First-principles data

crystal	symmetry	case	lab value	method	result
Sb$_3$O$_4$F	P2$_1$/c	-	-	r2SCAN+rVV10	formation energy -1.56 eV/atom
HfCrSi	Pnma	no spin	-	r2SCAN	density 9.56 g/cm³; cohesive energy 5.37 eV/atom; states at Fermi level 0.459 per eV per atom
Lu$_3$Si$_4$	Immm	-	-	r2SCAN	shear modulus 67 GPa; Young's modulus 165 GPa
Na$_2$ZnSnS$_4$	Pc	-	-	r2SCAN	electronic permittivity behind the polarons 4.23; static permittivity behind the polarons 7.1; mean energy of the longitudinal polar phonons 36 meV
In$_5$Te	Cm	-	-	r2SCAN	net magnetic moment 0.00 μB/atom
Ba$_8$Ti$_3$Nb$_4$O$_{24}$	P$\bar{3}$m1	carriers: electrons	-	HSE06	electron mass in HSE06, in the lightest direction 1.07 mₑ; assured density-of-states mass of the electrons in HSE06 1.60 mₑ; complexity factor of the electrons in HSE06 1; assured complexity factor of the electrons in HSE06 1; least vertical distance from the electrons' band to the next, near its edge, in HSE06 0.04 eV; least vertical distance from the electrons' band to the next, near its edge, in HSE06, up to 5 eV 0.04 eV
magnesium niobate	P$\bar{4}$2$_1$m	-	MgNb2O6 (Pbcn): formation enthalpy -2576 kJ/mol (powder, DSC heat of reaction of MgO with Nb2O5)	HSE06	formation energy -2.79 eV/atom
Mg2HfIr3	Cmmm	(132) surface	-	r2SCAN	surface energy 2.21 J/m2
Ti2ZnAl3	Cmmm	-	-	r2SCAN	bulk modulus 117 GPa
Ga$_2$TeS$_2$	I4$_1$md	-	-	r2SCAN	density 4.22 g/cm³; energy above competing phases -22 meV/atom; cohesive energy 3.47 eV/atom
GdCuPb	P6$_3$/mmc	-	-	r2SCAN	density 10.28 g/cm³; energy above competing phases 67 meV/atom; cohesive energy 4.00 eV/atom; states at Fermi level 0.23 per eV per atom
HfZrZn2	Fm-3m	(211) surface	-	r2SCAN	work function 3.90 eV
VBO$_4$(100) surface	I$\bar{4}$	-	-	the study of adsorption in HSE06 (starting from r2SCAN's structures)	adsorption energy of OH by HSE06 2.50 eV
Zr$_3$SiO$_8$	I$\bar{4}$2m	-	-	derived from HSE06, and from the study of self-trapping (r2SCAN, with the carrier's self-interaction removed), with any spin-orbit correction	calculated band gap, with any spin-orbit shift, less the depth of the self-trapped electron's level 4.27 eV
ordered Zr$_{0.25}$Ti$_{0.75}$(30$\bar{3}$1) surface	P6$_3$/mmc	-	-	PBEsol	work function 3.88 eV
rhombohedral Mn$_5$Al$_8$	-	-	-	r2SCAN	density 4.39 g/cm³; cohesive energy 3.70 eV/atom; states at Fermi level 0.392 per eV per atom